Computed values

Within HSE06 hybrid DFT, cubic RaSrMgMoO₆ in F-43m, #216 is found to have a formation enthalpy of -2.59 eV per atom.
orthorhombic PdNi₂AgSn₂ in Cmmm, #65 (ε_biax = +2.4% in the (100) plane) was studied in r2SCAN meta-GGA, where its electronic DOS in a window of about ±0.2 eV centered on the Fermi energy equals 0.483 states/eV per atom, its total energy per atom referenced to zero strain equals 9.318 meV/atom and its average in-plane stress (σxx + σyy)/2 (tensile > 0) equals 3.661 GPa.
rhombohedral BaSrF₂ in R-3m, #166 was studied in DFT (PBEsol), where its mean atomic volume equals 27.5 Å3/atom.
Within HSE06 hybrid DFT, monoclinic CoAlSi in P2₁/m, #11 is found to have a formation enthalpy of -0.29 eV per atom.
Within HSE06 hybrid DFT, NaRhS2 in P-3m1 is found to have a calculated smallest direct gap of 2.314 eV.
Within B3PW91, orthorhombic SnSi₇ in Amm2, #38 is found to have a calculated smallest direct gap of 1.423 eV.
Mg2FeH6 in Fm-3m was studied in PET-OMAD-S (machine-learned potential), where its longitudinal sound velocity vl (polycrystalline) equals 7.462 km s⁻¹, its transverse acoustic velocity vT in polycrystalline form equals 4.651 km s⁻¹ and its Debye temperature ΘD from the average sound velocity equals 795.1 K.
Within r2SCAN meta-GGA, rhombohedral LiAgTa₂S₆ in R3, #146 is found to have a theoretical density of 5.599 g/cm³, an average nearest-neighbor distance of 2.359 Å, a length of lattice vector a of 6.368 Å, a c lattice constant of 16.95 Å and a mean first-shell distance at the S site of 2.521 Å.
B1 strontium oxide was studied in DFT (PBEsol) (remark: without LO-TO splitting), where its highest optical phonon frequency at Γ equals 205 cm^-1. Experiment gives it a highest zone-centre phonon of 227 cm⁻¹ (infrared dielectric response).
Within DFT (PBEsol), tetragonal Hf₄NiSi in I422, #97 is found to have a formation enthalpy of -0.53 eV per atom.
cubic TiCu₃ in Pm-3m, #221 was studied in optB88-vdW, where its B0 equals 125 GPa.
trigonal Rh₃CuGa₂ in P-3m1, #164 was studied in DFT-LDA (remark: doubtful: it includes the strain energy of another functional's geometry), where its formation enthalpy equals -0.53 eV per atom.
Within PET-OMAD-S (machine-learned potential), orthorhombic CaAl₂Te₄ in Cccm, #66 is found to have a minimum optical phonon frequency ω_min at the Γ point (imaginary modes negative) of 33.29 cm^-1, a mean κ_lat (T = 300 K) of 1.218 W/mK and a mean phonon thermal conductivity κph at room temperature, excluding phonon-isotope scattering of 1.227 W/mK.
Hf4AgC2S in P-6m2 was studied in DFT (PBEsol), where its B0 equals 157 GPa.
Within r2SCAN meta-GGA, trigonal CsAlBiH in P3m1, #156 is found to have an effective mass of electrons of 0.08 m0.
Within LAK, LaGaAl in Amm2 (remark: doubtful: it includes the strain energy of another functional's geometry) is found to have a formation enthalpy of -0.70 eV per atom.